Calculated properties

Within PBEsol, ZnCo3Y4 [Pmm2] (-0.5% biaxial strain in the (010) plane) is found to have a maximum first-shell bond length around yttrium of 3.140 Å and an εzz (z normal to the (010) plane) of 0.632 %. Within PBEsol, AgK2Cs3Sb2 [R-3m] (-3.6% biaxial strain in the (10-10) plane, other dimensions held) is found to have a CBM effective mass of 0.61 mₑ. MgZn5Se6 [R32] was studied in HSE06, where its computed Eg (direct) equals 1.608 eV and its median optical excitation energy equals 6.045 eV. Within MACE-MPA-0+D3(BJ) (machine-learned potential), Rh3Li2NaO6 [R-3] is found to have a formation energy from the elements of -1.28 eV atom⁻¹. Within PBEsol, Pt2BaSb2 [I4/mmm] is found to have a min. optical phonon freq. at Γ (imag. as negative) of -61.95 cm-1. C6H2Br2N2O [P2_12_12_1] (at 1 GPa) was studied in rVV10, where its computed Eg (direct) equals 1.742 eV. Zr2BC [Cmcm] (on the lattice of Zr2BN) was studied in r2SCAN, where its D(E) averaged from about 0.2 eV below to about 0.2 eV above EF equals 0.328 states/eV per atom, its Hill shear modulus equals 157.2 GPa, its Young's modulus (Voigt–Reuss–Hill average) equals 387.1 GPa, its Poisson's ratio (Voigt–Reuss–Hill average) equals 0.231, its vL (polycrystal) equals 8.246 km/s and its isotropic aggregate VS equals 4.875 km/s. delafossite CuAlO2 [R-3m] was studied in HSE06 (remark: doubtful), where its hole effective mass (harmonic mean over directions) equals 2.952 mₑ. When it is measured, the hole mass is 0.6 m_e (delafossite 3R, single crystal, in the basal plane, 300 K, ARPES). Within rMS-RPBEl, PdHF6 [C2/m] is found to have a D(E) averaged from about 0.2 eV below to about 0.2 eV above EF of 0.639 states/eV per atom. VNb2TaO10 [Cm] (at 8 GPa) was studied in PBEsol, where its volume per atom equals 11.7 Å³ per atom. GaY [Cmcm] (-2% uniaxial strain along [100]) was studied in PBEsol, where its computed energy band gap equals 0.00 eV. AgBGeSe4 [I-4] was studied in MACE-MPA-0+D3(BJ) (machine-learned potential) (remark: without LO-TO splitting), where its top zone-centre optical mode equals 514 cm-1. Within rVV10, C6H6N2O4S [Cc] is found to have a volume per atom of 10.1 Å³ per atom. Measurements on it find a volume of 10.65 Å³/atom (291 K, diffraction). Within r2SCAN, Cu4MnS5 [I-4] (+2% biaxial strain in the (001) plane, other dimensions held) is found to have a D(E) averaged from about 0.2 eV below to about 0.2 eV above EF of 0.528 states/eV per atom, a spin polarisation in the vicinity of the Fermi level of 37.82 % and a highest spin moment of any atom of 2.703 μ_B. Within HSE06, Li2CrBr4 [C2/m] (-0.8% biaxial strain in the (010) plane) is found to have a net magnetization of 0.00 μB/atom. Within HLE17, Cs3VO4 (cesium orthovanadate) [Imm2] is found to have a CBM effective mass of 3.27 mₑ. Within PBEsol, Ir7Ni2Fe2Mn [Cmm2] is found to have a net magnetization of 0.57 μB/atom. Within r2SCAN+D3(BJ), trigonal Se [P3121] (remark: without LO-TO splitting) is found to have a top zone-centre optical mode of 234 cm-1. Experiment gives it a highest zone-centre phonon of 237 cm⁻¹ (trigonal selenium, single crystal, A1, Raman). Nb2CSe2 [R-3m] (started as R-3m) was studied in rVV10, where its compression modulus equals 68 GPa. GaFeZr2C [P4/mmm] was studied in vdW-DF2 (remark: not the ground state), where its volume per atom equals 16.7 Å³ per atom. Hg5SnSeTe5 [Pm] was studied in PET-OMat-S (machine-learned potential), where its volume per atom equals 31.2 Å³ per atom. Within r2SCAN+D3(BJ), Ag2TeI6 [R-3] is found to have a compression modulus of 17 GPa. Within PET-OMat-S (machine-learned potential), Ni4BGe [P4/mmm] is found to have a compression modulus of 181 GPa. Within SevenNet-l3i5 (machine-learned potential), PdY8 [P-62m] is found to have a compression modulus of 44 GPa. Within LDA, Cd2SrP2 [P-3m1] is found to have a computed energy band gap of 0.66 eV. As measured, it has a band gap of 1.29 eV (a direct gap, at 298 K, by photoluminescence, on a powder). Within HSE06, C5H12S4 [I-4] is found to have a computed Eg (direct) of 5.617 eV. La2Na2SbCl5 [I4/mmm] was studied in evGW@r2SCAN, where its computed energy band gap equals 0.52 eV. Within r2SCAN, CuZrSiP [P4/nmm] is found to have a unit cell dimension a of 3.578 Å, a lattice constant c of 9.510 Å, a density ρ of 5.834 g/cm^3 and an avg. NN distance rNN of 2.513 Å. In the lab, it shows a = 3.566, c = 9.421 Å (powder X-ray diffraction). Within PBEsol+DMFT, Ni6CrW [Pmm2] is found to have a largest long-lived d-shell local moment in the paramagnetic state of 1.795 μ_B, a maximum instantaneous local moment of a d shell of 2.684 μ_B and a m*/m_band of 2.167. CoNi2Ag3Pt6 [Pm] was studied in PBEsol, where its net magnetization equals 0.32 μB/atom. Within optB88-vdW, ZrTaNbWS8 [Cm] is found to have a D(E) averaged from about 0.4 eV below to about 0.4 eV above EF of 0.525 states/eV per atom. phenanthrene (C14H10) (at 3 GPa) was studied in non-SCC DFTB+LJ (tight binding), where its computed Eg (direct) equals 3.349 eV.